{"compound": "Gd3Co7B2", "space_group": "R-3m", "method": "DFT (r2SCAN)", "volume per atom [Å³/atom]": 13}
{"compound": "AgNiCl4", "space_group": "P1", "method": "r2SCAN+U", "volume per atom [Å³/atom]": 23}
{"compound": "rhombohedral nickel tungsten molybdenum oxide (NiWMoO₇)", "space_group": "R3, rhombohedral", "method": "r2SCAN+U", "volume per atom [Å³/atom]": 18}
{"compound": "hexagonal lead(II) oxide (PbO)", "space_group": "P6₃/m, hexagonal", "method": "r2SCAN+rVV10", "volume per atom [Å³/atom]": 21, "measured": "PbO (P4/nmm): volume 19.65 Å³/atom (30 K, diffraction)"}
{"compound": "rhombohedral barium lanthanum bismuth oxide (Ba₂LaBiO₆)", "space_group": "R3̄, rhombohedral", "method": "r2SCAN+rVV10", "volume per atom [Å³/atom]": 17}
{"compound": "TiRe2O6", "space_group": "C2/m", "method": "DFT (r2SCAN)", "volume per atom [Å³/atom]": 10}
{"compound": "monoclinic Bi₇O₆S₂F₅", "space_group": "Cm, monoclinic", "method": "r2SCAN+rVV10", "volume per atom [Å³/atom]": 16}
{"compound": "monoclinic sodium iodate (NaIO₃)", "space_group": "Cc, monoclinic", "method": "r2SCAN+rVV10", "volume per atom [Å³/atom]": 15, "measured": "NaIO3 (Pna21): volume 14.94 Å³/atom (diffraction)"}
{"compound": "Na2AgP", "space_group": "P63/mmc", "method": "hybrid DFT (HSE06)", "volume per atom [Å³/atom]": 20}
{"compound": "hexagonal Zr₃C₂N", "space_group": "P6₃/mmc, hexagonal", "method": "DFT (r2SCAN)", "volume per atom [Å³/atom]": 13}
{"compound": "orthorhombic potassium manganese sulfide (K₂Mn₅S₆)", "space_group": "F222, orthorhombic", "method": "DFT (r2SCAN)", "volume per atom [Å³/atom]": 25}
{"compound": "tetragonal cesium barium germanide (Cs₂BaGe₄)", "space_group": "P4̄m2, tetragonal", "method": "r2SCAN+rVV10", "volume per atom [Å³/atom]": 36}